Calculated properties

titanium(IV) carbide (TiC) (No. 194)
functional: r2SCAN+rVV10
density of states within about 0.2 eV of the Fermi level: 0.106 states/eV per atom

GeSi2N4 (Cc), +1.6% uniaxial strain along [100], other dimensions held
functional: HSE06@PBE
theoretical smallest direct gap: 4.699 eV

In4Sb3P (P-43m), on the lattice of In4As3P
functional: MACE-MPA-0 (machine-learned potential)
shear modulus (Hill average): 11.67 GPa
Young's modulus (Hill average): 33.46 GPa
elastic constant C11: 91.94 GPa
elastic constant C12: 79.49 GPa
elastic constant C44: 17.76 GPa
Poisson's ratio (Hill average): 0.433

tantalum trialuminide (TaAl$_3$) (No. 65)
functional: r²SCAN
volume: 16.2 Å³ per atom
experiment: TaAl3 (I4/mmm): volume 15.75 Å³/atom (293 K, diffraction)

Rb2Na3VO4 (Ibam)
functional: PBE+U
magnetic moment: 0.20 μB per atom

Zr3NbC4 (R-3m), -2% biaxial strain in the (0001) plane
functional: LDA
theoretical band gap: 0.00 eV

cuprite (red copper oxide), ε_[001] = -0.75%, uniaxial
functional: rigid-ion Morse (force field)
energy relative to the unstrained cell: -0.028 meV/atom
uniaxial stress, positive in tension: 0.090 GPa

CrNbCN (R3m)
functional: vdW-DF
largest spin moment on one atom: 2.217 μB

SnGe3Se2Te2 (Pm)
functional: GGA-PBEsol
theoretical band gap: 0.00 eV

Ta2Si (I4/mcm), +1.5% biaxial strain in the (100) plane
functional: GGA-PBEsol
volume: 16.1 Å³ per atom

sulvanite copper niobium sulfide (No. 215)
functional: AM05+U
lowest optical phonon at the zone centre (negative if imaginary): 93.09 cm⁻¹

Nb$_2$CSi (No. 166)
functional: LAK
density of states within about 0.2 eV of the Fermi level: 0.580 states/eV per atom
mean Fermi velocity: 4.753 10⁵ m/s

Ga5As4Sb (Cm), +1.5% uniaxial strain along [010]
functional: GFN1-xTB (tight binding)
energy relative to the unstrained cell: 1.255 meV/atom
uniaxial stress, positive in tension: 1.046 GPa

La$_2$VAlO$_6$ (No. 123)
functional: PET-OMat-S (machine-learned potential)
remark: without LO-TO splitting
highest zone-center phonon: 702 cm⁻¹

6H-carborundum, +2% (10-10) biaxial strain
functional: GGA-PBE
lattice constant c: 15.48 Å
density: 3.070 g/cm³
mean distance to the nearest neighbour: 1.901 Å
shortest distance from C to its first shell of neighbours: 1.900 Å
longest distance from C to its first shell of neighbours: 1.936 Å
strain normal to the (10-10) plane: -0.606 %
experiment: unstrained SiC (6H, P63mc): a = 3.081, c = 15.117 Å (297 K, Debye-Scherrer); unstrained SiC (α (6H), P63mc): density 3.2 g/cm³

In$_8$Se$_5$S$_3$ (No. 156)
functional: PBE+D3(BJ)
electron effective mass: 0.09 electron masses

copper diiodide (CuI$_2$) (No. 137)
functional: r2SCAN+D3(BJ)
volume: 32.0 Å³ per atom

LiLuMn$_3$O$_8$ (No. 156)
functional: PBE+U
lattice constant a: 5.785 Å
lattice constant c: 4.846 Å

ScGe$_2$SbTe$_5$ (No. 156)
functional: rev-vdW-DF2
hole mass (harmonic mean over directions): 0.108 m_e

Co$_2$RuSi (No. 225), fixed Co$_2$FeSi cell
functional: GGA-PBE
density of states within about 0.2 eV of the Fermi level: 1.251 states/eV per atom
mean Fermi velocity: 2.329 10⁵ m/s
spin polarisation near the Fermi level: -53.53 %
elastic constant C11: 226.9 GPa
elastic constant C12: 341.8 GPa
elastic constant C44: 84.67 GPa

AuAgNi$_2$In$_2$ (No. 187)
functional: PET-OMat-S (machine-learned potential)
volume: 17.0 Å³ per atom

TaMoSeTe$_3$, 2D sheet, +2% in-plane uniaxial strain perpendicular to the shortest lattice vector
functional: rev-vdW-DF2
remark: doubtful
work function: 4.98 eV

AgH$_4$GaO$_4$ (No. 10), under an applied pressure of 1 GPa
functional: PBE+D3(BJ)
longest distance from O to its first shell of neighbours: 0.979 Å
change in volume: -2.626 %

MnFe$_2$ (No. 164), -1% (0001) biaxial strain
functional: GGA-PBEsol
lattice constant a: 3.887 Å
lattice constant c: 4.835 Å
density: 8.749 g/cm³
mean distance to the nearest neighbour: 2.380 Å
shortest distance from Mn to its first shell of neighbours: 2.377 Å
longest distance from Mn to its first shell of neighbours: 2.434 Å